Crystal & Symmetry & System & observed & Functional & Remark & Result \\
\hline
monoclinic Rb2OsO2F4 & C2/m & shear strain of +2.25% between the [010] and [100] directions & - & r2SCAN+D3(BJ)-ATM & - & lowest optical-branch frequency at the BZ center (negative for an imaginary mode) 71.69 1/cm; average electronic part of the relative permittivity 2.574; orientationally averaged refractive index in the long-wavelength limit 1.604 \\
CdSiBi2 & I-42d & - & - & PET-OMAD-S (machine-learned potential) & - & lowest optical-branch frequency at the BZ center (negative for an imaginary mode) 10.13 1/cm \\
tetragonal SiTe2 & I-42d & - & - & r2SCAN meta-GGA & - & lowest optical-branch frequency at the BZ center (negative for an imaginary mode) 46.84 1/cm; direction-averaged lattice contribution to the thermal conductivity at 300 K 3.065 W/m-K; in-plane (⊥ c) lattice thermal conductivity at 300 K 2.816 W/m-K; c-axis lattice thermal conductivity at 300 K 3.564 W/m-K; average κ_L at 300 K (isotopically pure) 3.172 W/m-K \\
Mo2Al & I4/mcm & - & - & PET-MAD-S 1.6 (machine-learned potential) & - & lowest optical-branch frequency at the BZ center (negative for an imaginary mode) 115.4 1/cm \\
orthorhombic MnCo2Sn3 & Cmmm & under biaxial strain of +2% in the (100) plane & - & r2SCAN meta-GGA & doubtful: the cells may be in different spin or electronic states, so their differences needn't come from the stated change & lowest optical-branch frequency at the BZ center (negative for an imaginary mode) 87.49 1/cm \\
SP2O6F2 & P-3 & - & - & HSE06+D3 & - & lowest optical-branch frequency at the BZ center (negative for an imaginary mode) -309.1 1/cm \\
rhombohedral ordered GaP0.125As0.625Sb0.25 & R3m & - & - & r2SCAN meta-GGA & - & lowest optical-branch frequency at the BZ center (negative for an imaginary mode) 30.34 1/cm; direction-averaged lattice contribution to the thermal conductivity at 300 K 20.14 W/m-K; in-plane (⊥ c) lattice thermal conductivity at 300 K 23.41 W/m-K; c-axis lattice thermal conductivity at 300 K 13.61 W/m-K; average κ_L at 300 K (isotopically pure) 20.57 W/m-K \\
orthorhombic NaNCO & Cmcm & - & - & rVV10 & - & lowest optical-branch frequency at the BZ center (negative for an imaginary mode) 90.06 1/cm \\
NiSn & P63/mmc & +1.5% uniaxial strain along [0001] & - & HSE06 hybrid DFT & - & lowest optical-branch frequency at the BZ center (negative for an imaginary mode) 134.3 1/cm \\
rhombohedral CsAcSSe & R3m & - & - & DFT (PBEsol) & - & lowest optical-branch frequency at the BZ center (negative for an imaginary mode) 45.68 1/cm; average electronic part of the relative permittivity 4.896; orientationally averaged refractive index in the long-wavelength limit 2.213; double refraction (n_e − n_o) -0.154 \\
hexagonal Ti2ZnN & P63/mmc & -2.4% [1-100] uniaxial strain & - & MACE-MPA-0 (machine-learned potential) & - & lowest optical-branch frequency at the BZ center (negative for an imaginary mode) 66.45 1/cm \\
hexagonal AgF2H & P63/mmc & shear strain of +1.5% between the [1-100] and [0001] directions & - & r2SCAN+D3(BJ) & - & lowest optical-branch frequency at the BZ center (negative for an imaginary mode) 11.87 1/cm; average electronic part of the relative permittivity 2.319; orientationally averaged refractive index in the long-wavelength limit 1.523 \\
L12 Ni3Sn & Pm-3m & - & - & HSE06 hybrid DFT & - & lowest optical-branch frequency at the BZ center (negative for an imaginary mode) 144.1 1/cm \\
wakefieldite (YVO4) & - & pressurized to 6 GPa & YVO4 (I41/amd): thermal conductivity = 9.5 W/(m K) (single crystal, along c, undoped, approximate literature average); YVO4 (I41/amd) at ambient pressure: thermal conductivity = 12.1 W/(m K) (along c, 295 K, quasi-one-dimensional flash method), thermal conductivity = 8.9 W/(m K) (in the basal plane, 295 K, quasi-one-dimensional flash method) & r2SCAN meta-GGA & - & lowest optical-branch frequency at the BZ center (negative for an imaginary mode) 39.43 1/cm; direction-averaged lattice contribution to the thermal conductivity at 300 K 7.695 W/m-K; in-plane (⊥ c) lattice thermal conductivity at 300 K 7.275 W/m-K; c-axis lattice thermal conductivity at 300 K 8.534 W/m-K; average κ_L at 300 K (isotopically pure) 7.700 W/m-K \\
tetragonal Ba2GeO4 & I4/mmm & with the lattice vectors of Ba2SnO4 & unstrained Ba2GeO4 (orthorhombic, Pnma): refractive index = 1.83 (at 589 nm, least principal value) & r2SCAN+D3(BJ) & - & lowest optical-branch frequency at the BZ center (negative for an imaginary mode) -203.3 1/cm; average electronic part of the relative permittivity 4.103; orientationally averaged refractive index in the long-wavelength limit 2.026; double refraction (n_e − n_o) -0.076 \\
orthorhombic YGaAl2N4 & Pmm2 & - & - & DFT (PBEsol) & - & lowest optical-branch frequency at the BZ center (negative for an imaginary mode) 127.1 1/cm; average electronic part of the relative permittivity 5.972; orientationally averaged refractive index in the long-wavelength limit 2.444 \\